Simulation summary

orthorhombic LiTcO₄ in Cmcm was studied in DFT-r2SCAN, where its V/N equals 13.1 A^3/atom.

Within r2SCAN+rVV10, S3BrCl in Pc is found to have a V/N of 27.1 A^3/atom.

Within DFT-r2SCAN, hexagonal Ca₂CuZn₂P₃ in P6₃/mmc is found to have a V/N of 18.7 A^3/atom. Experiment gives Ca2CuZn2P3 (P63/mmc) a volume of 19.04 Å³/atom (diffraction).

Within DFT-r2SCAN, Sr2IrAl in Amm2 is found to have a V/N of 29.3 A^3/atom.

Within DFT-r2SCAN, tetragonal Li₂TlBi₃F₁₆ in P-4 is found to have a V/N of 13.7 A^3/atom.

Within r2SCAN+rVV10, tetragonal Ag₂CdI₄ in I-42m is found to have a V/N of 36.6 A^3/atom.

Within r2SCAN+rVV10, monoclinic CaBiO₂Br in P2₁/m is found to have a V/N of 20.7 A^3/atom.

Within DFT-r2SCAN, tetragonal PdP₄S₅ in P4₂/mnm is found to have a V/N of 25.3 A^3/atom.

PbSiTeO6 in P312 was studied in DFT-r2SCAN, where its V/N equals 13.1 A^3/atom.

trigonal Bi₂Mg₄Te₃I₂ in P-3m1 was studied in optB86b-vdW, where its V/N equals 31.0 A^3/atom.

eskolaite (Cr₂O₃) was studied in r2SCAN+U, where its V/N equals 9.7 A^3/atom. When it is measured, the volume is 9.64 Å³/atom (diffraction).

monoclinic B₃N₃H₂ in Pm was studied in HSE06+D3, where its V/N equals 8.9 A^3/atom.

Within r2SCAN+rVV10, orthorhombic Rb₂SnBi₂ in Ibam is found to have a V/N of 44.7 A^3/atom.

hexagonal BaGaSn in P6₃mc was studied in DFT-r2SCAN, where its V/N equals 31.9 A^3/atom.

monoclinic ZrSeI₂ in C2/m was studied in DFT-PBE, where its V/N equals 52.0 A^3/atom.

tetragonal ZrOS in P4/nmm was studied in DFT-HSE06, where its V/N equals 13.6 A^3/atom. In experiments on ZrOS (P213), the volume is 15.40 Å³/atom (diffraction).

tetragonal TaTc₆Ga in I4/mmm was studied in DFT-r2SCAN, where its V/N equals 14.7 A^3/atom.

Within DFT-HSE06, Cs2Ti2O5 in C2/m is found to have a V/N of 18.1 A^3/atom.

rhombohedral AgPbCl₃ in R3c was studied in r2SCAN+rVV10, where its V/N equals 27.1 A^3/atom.

Within DFT-PBE, cubic WCrMnAl in F-43m is found to have a V/N of 13.2 A^3/atom.

rhombohedral BiSb₂TeBr in R3m was studied in rev-vdW-DF2, where its V/N equals 34.1 A^3/atom.

orthorhombic Y₃ThCoC₃ in Imm2 was studied in DFT-r2SCAN, where its V/N equals 18.5 A^3/atom.

tetragonal Nb₃Os in P4/mmm was studied in DFT-r2SCAN, where its V/N equals 16.8 A^3/atom. When Nb3Os (Pm-3n) is measured, the volume is 16.79 Å³/atom (diffraction).

Within r2SCAN+rVV10, orthorhombic LaThBeSi₃ in C222₁ is found to have a V/N of 20.0 A^3/atom.

Within DFT-r2SCAN, tetragonal CdAlBO₄ in I-4 is found to have a V/N of 11.3 A^3/atom.

orthorhombic Ca₂LuAgSe₄ in Cmmm was studied in r2SCAN+rVV10, where its V/N equals 24.4 A^3/atom.

Within DFT-r2SCAN, CsK3Au3 in P63/m is found to have a V/N of 39.9 A^3/atom.

cubic PaB₆ in Pm-3m was studied in DFT-r2SCAN, where its V/N equals 9.6 A^3/atom.

Within DFT-r2SCAN, IrSnAs in Pmn21 is found to have a V/N of 19.4 A^3/atom.

Within DFT-r2SCAN, cubic LiSr₂IrH₆ in Fm-3m is found to have a V/N of 11.6 A^3/atom.

cubic TcFeOsGe in F-43m was studied in DFT-r2SCAN, where its V/N equals 13.4 A^3/atom.

tetragonal SrSbI in P4/nmm was studied in r2SCAN+rVV10, where its V/N equals 33.6 A^3/atom.